Cd$_{2}$Ag$_{3}$CuGe$_{2}$S$_{2}$Te$_{6}$ in No. 1, under an applied pressure of 8 GPa by PBE0 -> calculated energy band gap 1.86 eV
ordered Hg$_{0.75}$Mg$_{0.25}$S in No. 38, under +2.4% shear between [001] and [010] by HSE12 -> calculated energy band gap 1.45 eV
BeLi$_{2}$SiTe$_{4}$ in No. 1 by HSE12s -> calculated energy band gap 1.12 eV
HgI in No. 139 by evGW0@r2SCAN -> calculated energy band gap 3.14 eV; vs measured: band gap = 2.37 eV (at 300 K, by optical absorption, on a single crystal)